Simulation summary

## orthorhombic CN [#58], +0.8% biaxial strain parallel to (010)
r2SCAN meta-GGA results
calculated smallest valence-to-conduction band gap at the same k-point: 4.728 eV

## monoclinic Li2CdSiSe2STe [#8]
r2SCAN meta-GGA results
cell parameter a: 8.220 Å
b-axis lattice constant: 8.172 Å
unit-cell parameter c: 7.026 Å
ρ: 4.004 g cm⁻³
average nearest-neighbor distance ⟨dNN⟩: 2.351 Å
∠(a, c) of the conventional cell: 124.0 °

## CdZn2HgSeTe3 [Cm], +2% biaxial strain in the (001) plane, other dimensions held
DFT (PBEsol) results
energy relative to the unstrained structure: 7.175 meV atom⁻¹
average in-plane normal stress (+ tensile, − compressive): 1.866 GPa

## triclinic NBrCl [#2], +0.8% biaxial strain parallel to (100)
HSE06+D3 results
calculated smallest valence-to-conduction band gap at the same k-point: 3.281 eV

## L12 titanium trialuminide [#221], +4.5% [110]/[001] shear strain
r2SCAN meta-GGA results
density of electronic states g(E) within roughly 0.2 eV on either side of the Fermi level: 0.553 states/eV per atom
mean carrier speed at the Fermi energy: 5.277 10⁵ m/s
energy relative to the unstrained structure: 8.716 meV atom⁻¹
shear stress component: 4.041 GPa

## monoclinic MgPb2SnTe2S2 [#10]
PET-OMat-S (machine-learned potential) results
B0: 47 GPa

## antiperovskite Ca3SnO [Pm-3m], -4.5% uniaxial strain along [111], other dimensions held
DFT (PBEsol) results
energy relative to the unstrained structure: 19.89 meV atom⁻¹
applied uniaxial stress (σ > 0 for tension): -6.655 GPa

## monoclinic SrCa5P3At3 [#8]
r2SCAN meta-GGA results
remark: without LO-TO splitting
highest-frequency Γ mode without LO–TO splitting: 267 cm-1

## tetragonal HfZr2Al [#123]
SevenNet-l3i5 (machine-learned potential) results
lowest Γ-point phonon frequency excluding acoustic modes (imaginary reported as negative): 101.7 cm-1

## tetragonal Ti2V2NiZn [#119]
HSEsol results
remark: doubtful: the cell and its end members may not have kept one structure
energy of mixing ΔE_mix (reference states: Ti4NiZn and V4NiZn, both in space group P4/mmm): 113.8 meV atom⁻¹

## orthorhombic K3BiSe4 [#65]
rev-vdW-DF2 results
remark: doubtful
density of electronic states g(E) within roughly 0.2 eV on either side of the Fermi level: 0.390 states/eV per atom

## monoclinic Sc2S2O6ClF [#6]
r2SCAN meta-GGA results
calculated energy band gap: 3.99 eV

## rhombohedral germanium (Ge) [#166]
DFT-LDA results
remark: doubtful
density of electronic states g(E) within roughly 0.4 eV on either side of the Fermi level: 0.554 states/eV per atom

## monoclinic HfZrMg10 [#12]
r2SCAN meta-GGA results
volume per atom: 22.0 Å³/atom

## tetragonal silicon(IV) oxide (SiO2) [#122], uniaxial strain ε = +2% along [110]
HISS results
calculated smallest valence-to-conduction band gap at the same k-point: 8.426 eV
measured: unstrained SiO2 (P42/mnm): optical gap = 8.75 eV (single crystal, 290 K, optical absorption threshold)

## trigonal VZrPtS6 [#156]
r2SCAN+D3(BJ) results
heat of formation: -1.11 eV/atom

## tetragonal vanadium(V) oxide arsenate (VAsO5) [#129], using the VPO5 cell parameters
r2SCAN+D3(BJ) results
lowest Γ-point phonon frequency excluding acoustic modes (imaginary reported as negative): -148.5 cm-1

## tetragonal Ti2ReB2 [#127]
HSE06 hybrid DFT results
density of electronic states g(E) within roughly 0.2 eV on either side of the Fermi level: 0.189 states/eV per atom

## SrCaIr2Fe2Ge4 [C222]
HSE06 hybrid DFT results
density of electronic states g(E) within roughly 0.4 eV on either side of the Fermi level: 0.318 states/eV per atom
spin polarization around the Fermi energy: 20.58 %
maximum site-projected spin moment: 3.261 μB

## tetragonal Sr4PbSe5 [#87]
r2SCAN meta-GGA results
heat of formation: -2.04 eV/atom

## CaC2-type yttrium dicarbide, uniaxial strain ε = +1% along [110]
HISS results
calculated energy band gap: 0.00 eV
measured: unstrained YC2 (I4/mmm): band gap = 0 eV (a metal, no gap)

## trigonal bismuth oxysulphide (Bi2O2S) [#164]
DFT-LDA results
calculated energy band gap: 1.54 eV

## monoclinic LaY3Pd4O10 [#6], -1.2% biaxial strain parallel to (001)
DFT (PBEsol) results
static k value: 18.1

## IrIn6 [P4/mmm], -3% biaxial strain in the (001) plane
r2SCAN meta-GGA results
cell parameter a: 4.451 Å
unit-cell parameter c: 8.293 Å
ρ: 8.905 g cm⁻³
average nearest-neighbor distance ⟨dNN⟩: 2.857 Å
minimum first-shell coordination distance d_min of In: 2.741 Å
maximum first-shell bond length around indium: 3.382 Å

## SnPb3C2Ge2 [Pmm2], +1.6% biaxial strain in the (001) plane
r2SCAN meta-GGA results
maximum first-shell bond length around tin: 2.291 Å
lattice strain Δd/d0 of the (001) planes: -1.645 %

## orthorhombic rubidium bisulfide (RbHS) [#63], external pressure of 1.5 GPa
r2SCAN meta-GGA results
lowest Γ-point phonon frequency excluding acoustic modes (imaginary reported as negative): 54.76 cm-1
orientationally averaged electronic relative permittivity εr,∞: 2.868
directionally averaged long-wavelength refractive index: 1.693

## AgF2H [P63/mmc]
DFT-LDA results
remark: doubtful: it includes the strain energy of another functional's geometry
heat of formation: -1.40 eV/atom

## rhombohedral SnGe5Pb2 [#160]
PET-MAD-S 1.6 (machine-learned potential) results
heat of formation: 0.18 eV/atom

## monoclinic Au2N2C2SO [#6]
optPBE-vdW results
heat of formation: 0.02 eV/atom

## cubic MgZnSi [#216]
AM05 results
calculated energy band gap: 0.00 eV

## orthorhombic NiCu [#38], using the RhCu cell parameters
HSE06 hybrid DFT results
density of electronic states g(E) within roughly 0.2 eV on either side of the Fermi level: 0.283 states/eV per atom
spin polarization around the Fermi energy: -11.89 %
maximum site-projected spin moment: 1.020 μB

## rhombohedral In5Al2As5P2 [#160]
PET-MAD-S 1.6 (machine-learned potential) results
remark: without LO-TO splitting
highest-frequency Γ mode without LO–TO splitting: 389 cm-1